LiRh2P2 (P-4m2), element: Rh by r2SCAN, initial state alone → mean initial-state Rh 3d5/2 core-level binding energy 307.87 eV, range of initial-state Rh 3d5/2 binding energies across sites 0.10 eV
LiPtCuSi (F-43m, no. 216) by r2SCAN meta-GGA → net magnetization 0.00 μ_B/atom
Ca2ThSb2I2 (R-3m, no. 166) by r2SCAN+rVV10 → calculated density 5.32 g/cc, signed distance to the hull of all other phases (positive above) 9 meV per atom, cohesive energy per atom 4.23 eV atom⁻¹
Cs2Cd2IBr5 (I422, no. 97) by r2SCAN+rVV10 → formation energy from the elements -1.41 eV atom⁻¹
Sc3Ru (I-42m, no. 121) by DFT (PBEsol) → minimum directional plasma frequency 1.34 eV, maximum directional plasma frequency ω_p,max 1.63 eV, RMS Fermi velocity v_F,rms 1.07 10⁵ m/s, electron mean free path–resistivity product λρ_0 28.6 10⁻¹⁶ Ω m², best-axis resistivity scaling figure of merit ρ_0 × λ 22.4 10⁻¹⁶ Ω m², ρ_0λ along the worst transport axis 33.2 10⁻¹⁶ Ω m²
CaInCl3 (R-3) by r2SCAN+rVV10 → mean atomic volume 31.2 Å^3/atom
Na2SnF6 (P4_2/mnm, no. 136) by r2SCAN, of the electrons alone, at long wavelengths → optical birefringence 0.011, refractive index 1.383
CaDyS2 (Fd-3m) by DFT (PBEsol) → mean atomic volume 21.0 Å^3/atom
Ag4PbSI4 (P3m1, no. 156) by PBE0 → formation energy from the elements -0.42 eV atom⁻¹
monoclinic Ba2BiTaO6 by HSE06 hybrid DFT → mean atomic volume 15.7 Å^3/atom
Sr2Sb2O2Se3 (C2/m, no. 12) by r2SCAN meta-GGA → formation energy from the elements -1.68 eV atom⁻¹
Bi2Sb2SI2 (C2/m) by r2SCAN+D4 → mean atomic volume 35.9 Å^3/atom
Na2Ca(CO3)2 (P1) by r2SCAN meta-GGA → net magnetization 0.00 μ_B/atom
Re2Pt2B (P6_3/mmc, no. 194) by r2SCAN meta-GGA → formation energy from the elements -0.20 eV atom⁻¹
Li2SnI6 (P-31m, no. 162) by r2SCAN+rVV10 → electron effective mass m* 0.53 m₀
Rb2LiCrF6 (Fm-3m) by r2SCAN+U (remark: the magnetic order is undecided) → net magnetization 0.30 μ_B/atom
Tl3SbO4 (P6_3, no. 173) by G0W0 with spin-orbit coupling → calculated VBM–CBM gap 3.92 eV
HfTiOs2 (P4/mmm, no. 123) by r2SCAN meta-GGA → net magnetization 0.00 μ_B/atom
GaTeBr (P3m1, no. 156) by r2SCAN+rVV10 → electron effective mass m* 0.42 m₀
LiIrPtAl (P4/nmm, no. 129) by r2SCAN meta-GGA → net magnetization 0.00 μ_B/atom
rhombohedral NdOF (R-3m, no. 166) by HSE06 hybrid DFT (remark: 4f levels left out) → calculated minimum direct band gap 6.07 eV
YPd2Sn (Fm-3m) by r2SCAN meta-GGA → formation energy from the elements -0.89 eV atom⁻¹
Cr3Si-type Nb3Os by r2SCAN meta-GGA → bulk resistivity at room temperature 24.1 μΩ cm
Ca2Ir (I4/mcm, no. 140) by r2SCAN+rVV10 → spectral bandwidth of optical hyperbolicity 0.00 eV, chroma C* 3, lightness in CIE L*a*b* colour space 70, a* 3, CIE 1976 colour parameter b* 2, smallest principal value of ħω_p 3.47 eV
La2C2S (C2/m, no. 12) by isotropic Eliashberg theory in PBEsol → superconducting critical temperature T_c from the isotropic Eliashberg equations 2.9 K
SrLaNi3As3O (P4/nmm) by DFT (PBEsol) → mean atomic volume 17.0 Å^3/atom
YNbCo2Ge2Si2 (Immm) by DFT (PBEsol) → calculated density 6.88 g/cc, total DOS at the Fermi energy 0.46 per eV per atom
BaN (C2/m, no. 12) by r2SCAN meta-GGA → mean atomic volume 30.8 Å^3/atom
Li8TeO6 (R-3, no. 148) by r2SCAN, averaged at 300 K → avg. m_h* 7.64 m₀
Ag2SeO3 (P31m) by r2SCAN with spin-orbit coupling → r2SCAN+SOC band gap 1.38 eV; vs experiment: Ag2SeO3 (P21/c): band gap 3.72 eV (powder, diffuse reflectance)
AcTeSe (P21/c) by r2SCAN meta-GGA → calculated density 7.58 g/cc, signed distance to the hull of all other phases (positive above) 7 meV per atom, cohesive energy per atom 4.66 eV atom⁻¹, total DOS at the Fermi energy 0.08 per eV per atom
SrPd3In2 (P6mm, no. 183) by r2SCAN meta-GGA → calculated density 8.29 g/cc, signed distance to the hull of all other phases (positive above) -49 meV per atom, cohesive energy per atom 3.87 eV atom⁻¹, total DOS at the Fermi energy 0.23 per eV per atom